Simulation summary

formula & symmetry & system & method & remark & result & measured \\
\hline
Pt3Al & P4/mbm & - & r²SCAN & - & density of states within about 0.4 eV of the Fermi energy 0.499 states/eV per atom & - \\
BiSb3Se4Te2 & Pm & +1.6% biaxial strain in the (001) plane & PBE+D3(BJ) & - & energy difference ΔE with respect to the unstrained lattice 3.233 meV/atom; average in-plane stress (tensile positive) 1.192 GPa & - \\
BiSb & Fm-3m & - & PBEsol & doubtful & density of states within about 0.2 eV of the Fermi energy 0.197 states/eV per atom; total energy with respect to the R3m structure 43.49 meV/atom & - \\
Co3Fe & Pm-3m & - & PBEsol & - & wavenumber of the lowest-lying optical phonon at the Brillouin zone centre (negative if imaginary) 202.2 cm^-1 & - \\
BaZrO₂ & R3m & ε_[0001] = -2%, uniaxial & PBE & doubtful & density of states within about 0.2 eV of the Fermi energy 0.290 states/eV per atom & - \\
cubic double perovskite barium iron molybdate & - & at a pressure of 6 GPa & PBE & - & magnetic moment per atom 0.40 μB per atom & Ba2FeMoO6 (Fm-3m) at ambient pressure: saturation moment per atom = 0.36 μB (powder, SQUID magnetometry) \\
Cu₄In₃AlO₈ & C2/m & - & SevenNet-l3i5 (machine-learned potential) & - & wavenumber of the lowest-lying optical phonon at the Brillouin zone centre (negative if imaginary) 63.00 cm^-1 & - \\
TiPdGe & P-62m & -1.5% biaxial strain in the (0001) plane & r²SCAN & - & density of states within about 0.2 eV of the Fermi energy 0.489 states/eV per atom; energy difference ΔE with respect to the unstrained lattice 4.635 meV/atom; average in-plane stress (tensile positive) -3.172 GPa & - \\
ZrVCSi & R3m & - & r²SCAN & - & unit-cell parameter a 3.143 Å; lattice parameter c 19.50 Å; ρ 5.442 g/cm^3; average nearest-neighbour interatomic distance 2.259 Å & - \\
SnSSe & - & sheet, -1.2% biaxial strain in its plane & r²SCAN & - & energy difference ΔE with respect to the unstrained lattice 3.687 meV/atom; mean in-plane 2D stress (positive = tensile) -1.168 N/m & - \\
ReMoS₂Se₂ & P3m1 & - & PBE & - & density of states within about 0.2 eV of the Fermi energy 0.472 states/eV per atom & - \\
Cr3CoS4Br4 & - & sheet, -1.2% uniaxial strain along a shortest lattice vector & HSE06 & - & calculated bandgap energy 1.04 eV & - \\